Simulation summary

1. AgPbFeF6 (space group P-31c, #163): r2SCAN largest spin moment on one atom 4.280 μB
2. GaS (space group P63mc, #186), in the unit cell of GaSe: PBE+D3 calculated band gap 0.85 eV; vs experiment: unstrained GaS (P63/mmc): band gap = 2.5 eV
3. ordered Ge0.25Si0.75O2 (space group P3, #143), biaxial ε_∥ = -0.5%, (0001) plane: PBE hole mass (harmonic mean over directions) 1.937 m_e, energy relative to the unstrained cell 0.261 meV/atom, mean in-plane stress, positive in tension -0.354 GPa
4. ordered Co2Si0.25Ge0.75 (space group P-6m2, #187), pressure: 5 GPa: PET-OMAD-S (machine-learned potential) volume 10.6 Å³/atom
5. SrSn3O4, 2D slab: PBEsol (remark: doubtful) electron affinity 1.32 eV
6. AuAg7InSn (space group Pm): r2SCAN volume 18.9 Å³/atom
7. MoTi3Si2Ge2 (space group Pmm2): PET-OMAD-S (machine-learned potential) shear modulus (Hill average) 63.41 GPa, Young's modulus (Hill average) 165.8 GPa, Poisson's ratio (Hill average) 0.307, longitudinal speed of sound in a polycrystal 6.102 km/s, transverse speed of sound in a polycrystal 3.218 km/s, elastic Debye temperature 434.8 K
8. ordered InP0.6As0.4 (space group R3m, #160): SevenNet-l3i5 (machine-learned potential) energy of formation -0.23 eV/atom
9. GaAl2 (space group P-3m1), +2.4% biaxial strain in the (0001) plane: LDA (remark: doubtful: the k-mesh, or the interpolation on it, may be too coarse; without LO-TO splitting) top optical phonon 280 cm-1
10. BeCd3S2Se2 (space group P3m1, #156): GW (G₀W₀@PBEsol) calculated band gap 1.67 eV
11. CoNi3Cu8 (space group Pm-3m, #221), biaxial ε_∥ = -3.6%, (110) plane: PBEsol net moment 0.13 μB/atom
12. L12 Pt3Fe: PBEsol (remark: not the ground state) volume 14.3 Å³/atom; vs experiment: volume = 14.42 Å³/atom (diffraction)
13. AuBiTe2 (space group P3m1, #156): PBEsol energy of formation 0.07 eV/atom
14. Pb2ZrHfO6 (space group R3m, #160): SevenNet-0 (machine-learned potential) shear modulus (Hill average) 51.17 GPa, Young's modulus (Hill average) 134.6 GPa, elastic constant C11 219.2 GPa, elastic constant C12 93.45 GPa, elastic constant C13 74.71 GPa, elastic constant C33 176.0 GPa
15. ordered EuS0.5Te0.5 (space group P4/mmm, #123): PBE density 6.338 g/cm³, mean distance to the nearest neighbour 3.118 Å, lattice constant a 4.409 Å, lattice constant c 6.249 Å, mean distance from the Eu site to its 6 nearest neighbours 3.120 Å
16. Li2RhScO4 (space group P-3m1, #164), pressure: 5 GPa: PBEsol change in volume -3.497 %